DFT results

[DFT (r2SCAN)] PdAuNiSn2 [P3m1], biaxially strained by -0.5% in the (10-10) plane: minimum optical phonon frequency ω_min at the Γ point (imaginary modes negative) = 56.24 cm^-1
[hybrid DFT (HSE06)] TlHSnF6 [P1]: computed minimum direct energy gap = 5.566 eV
[r2SCAN+D4] SrZnO2 [R-3m], biaxially strained by -2.4% in the (0001) plane: computed minimum direct energy gap = 3.360 eV; vs lab value: SrZnO2 (Pnma): band gap 3.95 eV (nanostructure, optical absorption edge)
[HSEsol] Lu4SnC2Sb [P-6m2]: minimum optical phonon frequency ω_min at the Γ point (imaginary modes negative) = 43.34 cm^-1
[AM05] InGaSbAs [Pmc21] (remark: doubtful: it includes the strain energy of another functional's geometry): ΔHf = -0.14 eV per atom
[DFT-PBEsol] Ti4InAlC2 [P-6m2]: ΔHf = -0.76 eV per atom
[hybrid DFT (HSE06)] CaZnBr2 [R-3m]: computed band-gap energy = 2.95 eV
[HISS] HfZrAsP [R3m]: computed band-gap energy = 0.00 eV
[r2SCAN+SOC] ErPdSb [F-43m]: density of states N(E) averaged over approximately EF ± 0.2 eV = 1.611 states/eV per atom, largest on-site spin moment = 2.763 μB, maximum absolute m_orb over all atomic sites = 1.063 μB
[DFT-PBEsol] YPdSn [P-62m]: bulk modulus B = 106 GPa
[hybrid DFT (HSE06)] Nb2MoAl [P42/mmc]: density of states N(E) averaged over approximately EF ± 0.2 eV = 0.649 states/eV per atom
[r2SCAN+rVV10] Sn2Si3 [Cm]: ΔHf = 0.13 eV per atom